First-principles data

When BaSe3 (space group P-42_1m, no. 113) (-1.5% [100] uniaxial strain) is calculated with HSE06, the calculated smallest direct gap is 1.780 eV. In the lab, unstrained BaSe3 (P-421m) shows a smallest direct gap of 1.7 eV (powder, optical absorption edge).
We ran PBE on K3SbTe4 (space group R3c, no. 161) and found that its calculated smallest direct gap is 0.403 eV.